Crystal	Space group	System	Method	Remark	Result	lab value
ferroelectric LiTaO3	R3c	+0.5% uniaxial strain along [11-20]	LDA	-	volume 10.2 Å³ per atom	unstrained LiTaO3 (R3c): volume = 10.57 Å³/atom (293 K, diffraction)
ReO3-type AlF3	-	-	PBEsol	-	density 2.969 g/cm³; mean distance to the nearest neighbour 1.804 Å; lattice constant a 3.608 Å; mean distance from the Al site to its 6 nearest neighbours 1.804 Å	AlF3 (trigonal, R-3c): density = 3.1 g/cm³
LiRb2Te3	Cmcm, orthorhombic	-	PBEsol	-	formation energy -0.72 eV per atom	-
In2SrBaAs2	Pm, monoclinic	-	PBE	-	volume 32.6 Å³ per atom	-
beta-Al2Ca3N4	-	+2% [001] uniaxial strain	HSE06@PBE	-	calculated smallest direct gap 4.078 eV	-
ZrCl4	P2/c, monoclinic	under 6 GPa pressure	HSE06	-	calculated smallest direct gap 4.257 eV	-
Lu2ScGa9	P-3m1	-	RPBE	-	volume 19.3 Å³ per atom	-
Mg2SO4	P2/c	-	PBEsol	-	hole mass (harmonic mean over directions) 0.557 m_e	-
TiZr3N4	Pm-3m, cubic	-	PBE	-	density 6.795 g/cm³; mean distance to the nearest neighbour 2.259 Å; lattice constant a 4.519 Å; mean distance from the Zr site to its 6 nearest neighbours 2.259 Å	-
BaSrHfZrO6	P42/mmc	-	SevenNet-0+D3(BJ) (machine-learned potential)	-	volume 14.6 Å³ per atom	-
cubic perovskite ZrPbO3	-	-	PBEsol	-	density 8.111 g/cm³; mean distance to the nearest neighbour 2.241 Å; lattice constant a 4.139 Å; mean distance from the Zr site to its 6 nearest neighbours 2.070 Å	density = 7.9826 g/cm³ (cubic perovskite, 520 K, X-ray density from lattice constant), a = 4.161 Å (cubic perovskite, 520 K)
B2Al3P4As	R3m, rhombohedral	-	r²SCAN	doubtful	mean electronic relative permittivity 8.753; long-wavelength refractive index (mean over directions) 2.959	-
Hf2SrBaO6	Fm-3m, cubic	(111) plane strained biaxially by +1%	PBE	-	calculated smallest direct gap 3.498 eV	-
trigonal Mg3As2	-	-	PBEsol	-	volume 21.0 Å³ per atom	Mg3As2 (Pn-3m): volume = 22.70 Å³/atom (diffraction)
SnIn3Cu2Ag2	Pmm2, orthorhombic	-	r²SCAN	-	density of states within about 0.2 eV of the Fermi level 0.298 states/eV per atom	-
Sb2Te3	-	two-dimensional crystal, uniaxial strain ε_xx = +0.8%, x ∥ shortest lattice vector	PBE	-	electron affinity 4.40 eV	-
GaIn2YN4	I4/mmm, tetragonal	-	LDA	-	calculated band gap 0.00 eV	-
CaBaH4	P-6m2	-	PET-MAD-S 1.6 (machine-learned potential)	-	volume 14.4 Å³ per atom	-
NiCo5Ti4	P4/mmm, tetragonal	-	LDA	doubtful	net magnetic moment 0.07 μB per atom	-
In2YN3	P-3m1, trigonal	-	WC	-	bulk modulus 173 GPa	-
NaBaZrNbO6	F-43m	-	LDA	-	calculated band gap 2.35 eV	-
Li2ZrMoO6	R3	-	PBE+rVV10L	doubtful	mean electron effective mass 1.40 electron masses	-
SnSiS4	P2/m, monoclinic	-	PET-OMAD-S+D3(BJ) (machine-learned potential)	-	bulk modulus 48 GPa	-
CaH2O2	-	sheet, +3% biaxial strain in its plane	LDA	-	calculated smallest direct gap 4.381 eV	-